DFT results

| formula | space group | theory | result | experiment |
|---|---|---|---|---|
| Sc4PNS2 | P2/m, #10 | DFT-r2SCAN | mean Bader charge (Sc) 1.70 e; mean Bader charge (P) -1.87 e; mean Bader charge (N) -1.99 e; mean Bader charge (S) -1.47 e | - |
| AgCd2TeO6 | P1, #1 | DFT-r2SCAN | formation energy -1.00 eV per atom | - |
| CsKHgF6 | P3m1, #156 | DFT-r2SCAN | electrons per atom (filled shells, Cs 5p) 5.9; band centre from the valence band top (filled shells, Cs 5p) -4.24 eV; electrons per atom (filled shells, K 3p) 6.0; band centre from the valence band top (filled shells, K 3p) -10.28 eV; electrons per atom (filled shells, Hg 5d) 9.3; band centre from the valence band top (filled shells, Hg 5d) -5.52 eV | - |
| SrSc4Cu5 | P4/mmm, #123 | DFT-r2SCAN | shear modulus 35.5 GPa; Young's modulus 92.4 GPa; Poisson ratio 0.30; density 5.28 g/cm³; hydrostatic bulk modulus 77.1 GPa; universal anisotropy index 0.13 | - |
| Li7OF5 | Cmcm, #63 | DFT-r2SCAN | electron mass (along b) 0.77 m_e; electron mass (along a) 1.0 m_e; electron mass (along c) 1.5 m_e | - |
| Sr4PCl5 | Immm | r²SCAN+rVV10 shifted to the HSE06 gap | refractive index at long wavelengths 1.90; electronic permittivity 3.60; refractive index at 589 nm 1.99; birefringence at long wavelengths 0.047; birefringence at 589 nm 0.096; onset of direct absorption at 1 per μm 2.71 eV | - |
| Fe3AgN | Pm-3m | DFT-HSE06 | theoretical band gap 0.00 eV | - |
| Sr4InSn3 | Pmm2 | DFT-r2SCAN | plasma frequency 2.12 eV; rms Fermi velocity 4.82 ×10⁵ m/s; resistivity times mean free path 56.9 ×10⁻¹⁶ Ω m²; lowest plasma frequency 0.58 eV; highest plasma frequency 3.10 eV; resistivity times mean free path along best axis 27.7 ×10⁻¹⁶ Ω m² | - |
| CsSbF6 | R-3m | DFT-r2SCAN | energy above hull 0.0 meV/atom; cohesive energy 3.86 eV/atom; density 4.05 g/cm³; formation energy with spin-orbit coupling -2.792 eV/atom | - |
| Ba4GaNb3O12 | Im-3m, #229 | DFT-r2SCAN | field gradient's asymmetry (Nb) 0.00; quadrupole coupling size (Nb) 8.25 MHz; highest NQR line (Nb) 1.38 MHz | - |
| ZnH2Se2O8 | P2_1/c, #14 | DFT-r2SCAN | elastic constant (C11) 69.4 GPa; elastic constant (C12) 38.5 GPa; elastic constant (C13) 15.4 GPa; elastic constant (C22) 106 GPa; elastic constant (C23) 25.3 GPa; elastic constant (C33) 39.5 GPa | - |
| Ba3In4Bi4 | Immm, #71 | r²SCAN+rVV10 | theoretical band gap 0.00 eV | - |
| Fe3Si | P4/mmm | DFT-r2SCAN | magnetisation 1.81 T; spin polarisation at Fermi level -19 % | Fe3Si (Fm-3m): saturation magnetisation 1.24 T |
| CuScSnS4 | Imma | r²SCAN shifted to the HSE06 gap | refractive index at long wavelengths 3.00; electronic permittivity 9.03; refractive index at 589 nm 3.52; birefringence at long wavelengths 0.228; birefringence at 589 nm 0.271; onset of direct absorption at 1 per μm 0.87 eV | - |
| InGa3 | Fm-3m, #225 | DFT-r2SCAN | volume 20.4 Å³ per atom | - |
| SrIr4In2Ge4 | I-42m, #121 | DFT-HSE06 | theoretical least direct gap 0.92 eV; theoretical band gap with spin-orbit coupling 0.35 eV; theoretical least direct gap with spin-orbit coupling 0.85 eV | band gap 0.25 eV (optical) |
| Rh5GeSi2 | Pbam, #55 | DFT-r2SCAN | electrons per atom (filled shells, Si 3p) 2.5; band centre from the Fermi level (filled shells, Si 3p) -4.80 eV | - |
| BaIrPdGe2 | I-4m2, #119 | DFT-r2SCAN | states at Fermi level with spin-orbit coupling 0.46 per eV per atom | - |
| C6H2Br2Cl3NO | P2_1/c, #14 | r²SCAN+rVV10 | mean Bader charge (C) 0.39 e; mean Bader charge (H) 0.33 e; mean Bader charge (O) -1.19 e; mean Bader charge (N) -1.32 e; mean Bader charge (Br) 0.01 e; mean Bader charge (Cl) -0.16 e | - |
| Na2SrMnV2O8 | P2_1/c, #14 | r²SCAN+U | elastic constant (C44) 32.8 GPa; elastic constant (C55) 38.6 GPa; elastic constant (C66) 36.0 GPa; elastic constant (C15) 2.1 GPa; elastic constant (C25) 1.8 GPa; elastic constant (C35) 4.6 GPa | - |
| Er2CoGa8 | P4/mmm, #123 | DFT-r2SCAN | bulk modulus 89 GPa | - |
| Pt3GaSi2 | P2_1/m, #11 | DFT-r2SCAN | formation energy -0.64 eV per atom | - |
| CoNi2 | Immm, #71 | DFT-r2SCAN | electrons per atom (filled shells, Co 3d) 7.7; band centre from the Fermi level (filled shells, Co 3d) -3.03 eV; electrons per atom (filled shells, Ni 3d) 8.8; band centre from the Fermi level (filled shells, Ni 3d) -2.36 eV | - |
| Ga8Al | I4/mmm | DFT-r2SCAN | unscreened plasma energy of free electrons 11.80 eV; least unscreened plasma energy over polarisations 11.36 eV; lowest plasmon 13.83 eV; plasmonic quality −ε1/ε2 at 633 nm 2.6; sunlight absorbed by an opaque piece 6 %; daylight through a 10 nm film 9 % | - |
| LaYMg4 | F-43m, #216 | DFT-r2SCAN | colour CIELAB (L*) 82; colour CIELAB (a*) -2; colour CIELAB (b*) 2; colour CIELAB (C*) 3 | - |
| CaPtCd | Pnma | DFT-r2SCAN | states at Fermi level with spin-orbit coupling 0.35 per eV per atom | - |
| Y4MgAl12 | Im-3m | DFT-r2SCAN | unscreened plasma energy of free electrons 3.74 eV; lowest plasmon 14.30 eV; plasmonic quality −ε1/ε2 at 633 nm 0.23; sunlight absorbed by an opaque piece 33 %; daylight through a 10 nm film 14 %; mean interband ε2 from 800 to 2500 nm 51 | - |
| Sc3O3N | P21/m | DFT-r2SCAN | mean Bader basin volume (Sc) 8.6 Å³; mean Bader basin volume (O) 13.6 Å³; mean Bader basin volume (N) 13.9 Å³ | - |
| ScZr2Al6 | P6/mmm, #191 | DFT-r2SCAN | mean interband ε2 from 800 to 2500 nm 23 | - |
| LiScNiGe | F-43m, #216 | r²SCAN with spin–orbit coupling | r2SCAN gap with the coupling 0.75 eV | - |
| Ag3FeCl2F6 | C2/m, #12 | DFT-HSE06 | theoretical band gap 0.51 eV | - |
| Fe2Rh3Pd | P4/mmm, #123 | DFT-r2SCAN | states at the Fermi level per eV per atom of its element (Fe 3d) 0.25; states at the Fermi level per eV per atom of its element (Rh 4d) 0.37; states at the Fermi level per eV per atom of its element (Pd 4d) 0.56 | - |